TaNiSi in F-43m was studied in MACE-MPA-0 (machine-learned potential) (remark: without LO-TO splitting), where its highest Γ-point phonon frequency equals 308 cm-1.
B1 indium nitride (on the lattice of ScN) was studied in revPBE (remark: without LO-TO splitting), where its highest Γ-point phonon frequency equals 380 cm-1. Measurements on InN (F-43m) find a highest zone-centre phonon of 457 cm⁻¹ (film, Raman scattering).
TiGe2O6 in C2 was studied in SevenNet-l3i5 (machine-learned potential) (remark: without LO-TO splitting), where its highest Γ-point phonon frequency equals 938 cm-1.
Within GGA-PBEsol, titanium dioxide (TiO2) in Pnma (-4.5% biaxial strain in the (001) plane) (remark: without LO-TO splitting) is found to have a highest Γ-point phonon frequency of 1014 cm-1. Experimentally, unstrained TiO2 (rutile, P42/mnm) has a highest zone-centre phonon of 826 cm⁻¹ (Raman).